formula & space group & system & theory & remark & result & lab value \\
\hline
LiSbTe$_2$ & P-3m1 & -3% uniaxial strain along [0001], other dimensions held & DFT (PBEsol) & without LO-TO splitting & highest optical phonon frequency at Γ 267 cm-1 & - \\
Cs$_2$TiCl$_6$ (cesium hexachlorotitanate) & Fm-3m & - & DFT (PBE) & - & G$_H$ 4.27 GPa; Young's modulus (Voigt–Reuss–Hill average) 10.98 GPa; C$_{11}$ 13.19 GPa; C$_{12}$ 6.27 GPa; C$_{44}$ 4.91 GPa & - \\
rocksalt hafnium nitride & - & - & rev-vdW-DF2 & - & density of states N(E) averaged over approximately E$_F$ ± 0.2 eV 0.308 states/eV per atom; average band velocity magnitude at E$_F$ 10.73 10⁵ m/s & - \\
gamma-CuTi & P4/nmm & - & DFT (PBE) & - & a-axis length 3.127 angstrom; unit cell dimension c 5.907 angstrom; D$_{calc}$ 6.404 g/cc; avg. NN distance r$_{NN}$ 2.606 angstrom & a = 3.11, c = 5.89 Å (γ, B11); CuTi (amorphous): density = 6.25 g/cm³ \\
fcc copper & - & - & SevenNet-0 (machine-learned potential) & - & mean atomic volume 11.8 Å³ per atom & volume = 11.79 Å³/atom (293 K, diffraction) \\
CoFe & R-3m & - & PW91 & - & density of states N(E) averaged over approximately E$_F$ ± 0.2 eV 1.434 states/eV per atom; average band velocity magnitude at E$_F$ 2.687 10⁵ m/s; spin polarization around the Fermi energy -4.27 %; largest local spin magnetic moment μ$_{spin}$ 2.146 Bohr magnetons & Fe0.5Co0.5 (alloy): ordered moment = 2.9 μB (for Fe, neutron diffraction) \\
AlCu$_2$Ti & P4/mmm & - & MACE-MPA-0 (machine-learned potential) & doubtful: it relaxed to a cell whose proportions differ from the given one's by over 8%; without LO-TO splitting & highest optical phonon frequency at Γ 313 cm-1 & - \\
NbTaCrC$_3$ & Amm2 & spins ferromagnetic & r2SCAN meta-GGA & - & magnetization M 0.41 μB/atom & - \\
Ni4MnCu3 & I4/mmm & +1.5% biaxial strain in the (001) plane & DFT (PBE) & - & mean atomic volume 11.6 Å³ per atom & - \\
NbRuSr$_2$O$_6$ & I4/m & -4.5% biaxial strain in the (001) plane & optB88-vdW & - & density of states N(E) averaged over approximately E$_F$ ± 0.2 eV 0.317 states/eV per atom; spin polarization around the Fermi energy -73.93 %; largest local spin magnetic moment μ$_{spin}$ 0.673 Bohr magnetons & - \\
HfGeSi$_2$O$_8$ & I-4m2 & - & DFT (PBE) & without LO-TO splitting & highest optical phonon frequency at Γ 1038 cm-1 & - \\
rocksalt vanadium nitride & Fm-3m & - & DFT (PBEsol) & - & density of states N(E) averaged over approximately E$_F$ ± 0.2 eV 0.825 states/eV per atom; average band velocity magnitude at E$_F$ 4.461 10⁵ m/s; G$_H$ 172.8 GPa; Young's modulus (Voigt–Reuss–Hill average) 444.1 GPa; C$_{12}$ 170.5 GPa; C$_{44}$ 130.2 GPa & shear modulus = 159 GPa (isotropic average), Young's modulus = 380 GPa (cubic, 298 K); VN (Fm-3m): C12 = 135 GPa (film, line-focus acoustic microscopy); VN (cubic, Fm-3m): C44 = 138 GPa (epitaxial single-crystal film on MgO(001), 1.2 um thick, SAW velocity directional variation) \\
hexagonal potassium bismuthide & P6$_3$/mmc & - & DFT (PBEsol) & - & mean atomic volume 44.1 Å³ per atom & volume = 45.17 Å³/atom (diffraction) \\
Li$_4$NCl & R-3m & -1% biaxial strain in the (0001) plane & DFT (PBE) & - & energy relative to the unstrained structure 0.892 meV atom⁻¹; average in-plane stress (tensile positive) -1.141 GPa & - \\
ordered Cd$_{0.5}$Hg$_{0.5}$S$_{0.5}$Te$_{0.5}$ & P3m1 & -1% biaxial strain in the (0001) plane & DFT (PBEsol) & - & mean atomic volume 29.3 Å³ per atom & - \\
trirutile CrLi$_2$F$_6$ & - & - & r2SCAN meta-GGA & - & largest local spin magnetic moment μ$_{spin}$ 1.980 Bohr magnetons & - \\
A15 V3Ge & Pm-3n & - & DFT-LDA & - & density of states N(E) averaged over approximately E$_F$ ± 0.2 eV 1.521 states/eV per atom & - \\
Ba2HfTiO6 & Fm-3m & - & r2SCAN+rVV10 & - & calculated electronic band gap 2.92 eV & BaHf0.5Ti0.5O3 (alloy, amorphous): optical gap = 4.6 eV (film, spectroscopic ellipsometry) \\
Ni$_2$PtCo & R-3m & - & vdW-DF & - & formation energy from the elements 0.00 eV/atom & - \\
WZrO$_5$ & Pm & +2% biaxial strain in the (001) plane, other dimensions held & DFT (PBEsol) & - & directional harmonic mean hole mass ⟨1/m$_h$*⟩⁻¹ 2.095 m0; energy relative to the unstrained structure 11.63 meV atom⁻¹; average in-plane stress (tensile positive) 6.941 GPa & - \\
InBi & F-43m & - & DFT (PBE) & doubtful & density of states N(E) averaged over approximately E$_F$ ± 0.2 eV 0.091 states/eV per atom & - \\
InCo$_2$Zr$_2$ & P4/mbm & - & PET-OMat-S (machine-learned potential) & - & formation energy from the elements -0.37 eV/atom & - \\
Li$_2$NaF$_3$ & I4/mmm & +1% uniaxial strain along [001] & DFT (PBE) & - & energy relative to the unstrained structure 0.152 meV atom⁻¹; longitudinal stress in uniaxial tension (+) or compression (−) 0.831 GPa & - \\
MgNaKF$_4$ & I4mm & -2.4% biaxial strain in the (001) plane & DFT (PBEsol) & - & a-axis length 3.828 angstrom; unit cell dimension c 12.70 angstrom; D$_{calc}$ 2.897 g/cc; avg. NN distance r$_{NN}$ 2.097 angstrom; shortest K–neighbor distance in the first coordination shell 2.450 angstrom; ε$_⊥$ (normal to the (001) plane) 1.539 % & - \\